Computed values

compound, symmetry, case, theory, remark, result, measured
NaCaP, "F-43m, cubic", -, PET-OMat-S (machine-learned potential), -, longitudinal wave speed cL in a polycrystal 5.865 km s⁻¹; shear sound speed (polycrystalline) 3.454 km s⁻¹; Debye characteristic temperature from elastic data 384.7 K, -
CaScTaIr2, "I-4m2, tetragonal", -, r2SCAN, -, electronic density of states near the Fermi level (within about 0.2 eV) 0.683 states/eV per atom; orientationally averaged unscreened plasma frequency 2.821 eV; in-plane Drude plasma frequency 2.630 eV; Drude plasma energy ħω_p along the c axis 3.170 eV; orientationally averaged ρλ figure of merit 22.13 10⁻¹⁶ Ω m²; resistivity–mean free path product in the basal plane 25.10 10⁻¹⁶ Ω m², -
InAl2PAs2, "I-4m2, tetragonal", -1% uniaxial strain along [110], PET-MAD-S 1.6 (machine-learned potential), -, ΔE vs. the undeformed cell 0.509 meV per atom; σ_uniaxial (tensile > 0) -0.669 GPa, -
ordered In0.25Al0.75P, "Amm2, orthorhombic", at 1.5 GPa, PBEsol, without LO-TO splitting, highest-frequency Γ mode without LO–TO splitting 441 cm⁻¹, -
GaIn3P3Sb, "Cm, monoclinic", -, r2SCAN, -, mean In-site bond distance (CN = 4) 2.624 Å, -
ordered Ge0.5Si0.5O2, "C2221, orthorhombic", -, HSE06, -, a 7.161 Å; cell length b 7.169 Å; unit-cell parameter c 7.082 Å; mass density 3.009 g/cc; average nearest-neighbor distance 1.636 Å, -
ScRhH6, "R-3m, rhombohedral", -, r2SCAN, -, mean atomic volume 7 Å^3/atom, -
WCo3Cu2, P4/mmm, -, PBEsol+DMFT, -, maximum long-time d-shell magnetic moment in the paramagnetic phase 1.317 μB; largest unscreened (instantaneous) d-shell local moment 1.745 μB; quasiparticle mass enhancement factor m*/mb 3.006, -
Pd4Ni, "Immm, orthorhombic", -, PBEsol, -, mean atomic volume 14 Å^3/atom, -
Al3InS4Se2, "Cm, monoclinic", -, PBEsol, -, mean atomic volume 25 Å^3/atom, -
cesium nitrate, "Pmmn, orthorhombic", -1% biaxial strain in the (100) plane, HSE06, -, calculated E_gap 5.2 eV, -
CsKH2I4, "I422, tetragonal", at 1.5 GPa, HSE06, -, "calculated direct gap Eg,dir 4.758 eV", -
Y3In3Bi2O14, "C2, monoclinic", -, r2SCAN, -, mean atomic volume 13 Å^3/atom, -
RuRh3Sn8, "P422, tetragonal", -, TM, -, mean atomic volume 19 Å^3/atom, -
LaAuOS, Cmme, -, mBJ, -, me* 1.68 m₀, -
Cu2MnSiS3Te, "Cm, monoclinic", -, r2SCAN, not the ground state; doubtful, directional harmonic mean hole mass ⟨1/mh*⟩⁻¹ 0.811 m₀, -
Si5C, "Imm2, orthorhombic", -, optB88-vdW, -, electronic density of states near the Fermi level (within about 0.4 eV) 0.062 states/eV per atom, -
Y2ZrCu3, P-3m1, -, r2SCAN, -, formation energy per atom -0.1 eV atom⁻¹, -
BaCaSbH, "P-6m2, hexagonal", -, LDA, -, mean atomic volume 26 Å^3/atom, -
TaNbRu3Co3, "P4mm, tetragonal", -, SevenNet-0 (machine-learned potential), -, single-crystal elastic constant C44 60.83 GPa; ν (Hill average) 0.408; longitudinal wave speed cL in a polycrystal 4.973 km s⁻¹; shear sound speed (polycrystalline) 1.956 km s⁻¹; Debye characteristic temperature from elastic data 276.9 K, -
cubic trivanadium silicide, -, "+1.6% uniaxial strain along [111], other dimensions held", HSE06, -, calculated E_gap 0.0 eV, "unstrained V3Si (Pm-3n): band gap 0 eV (a metal, no gap)"
ZrVGa, "P4/nmm, tetragonal", on the lattice of ZrVSi, r2SCAN, -, average nearest-neighbor distance 2.627 Å; mean Ga-site bond distance (CN = 9) 2.669 Å, -
AgCu2Pt, "P-6m2, hexagonal", -, r2SCAN, -, mass density 12.67 g/cc; average nearest-neighbor distance 2.678 Å; a 2.728 Å; unit-cell parameter c 8.743 Å; mean Pt-site bond distance (CN = 12) 2.694 Å, -
Sr5Se2S2Te, "Cm, monoclinic", -, PET-MAD-S 1.6 (machine-learned potential), -, Voigt–Reuss–Hill shear modulus 29.30 GPa; Hill-averaged Young's modulus 72.18 GPa; max. Γ phonon freq. (computed cell) 217.1 cm⁻¹; excess enthalpy over a mechanical mixture of I4/m Sr5Se4Te and I4/m Sr5S4Te 4.782 meV per atom; ν (Hill average) 0.232; longitudinal wave speed cL in a polycrystal 4.444 km s⁻¹, -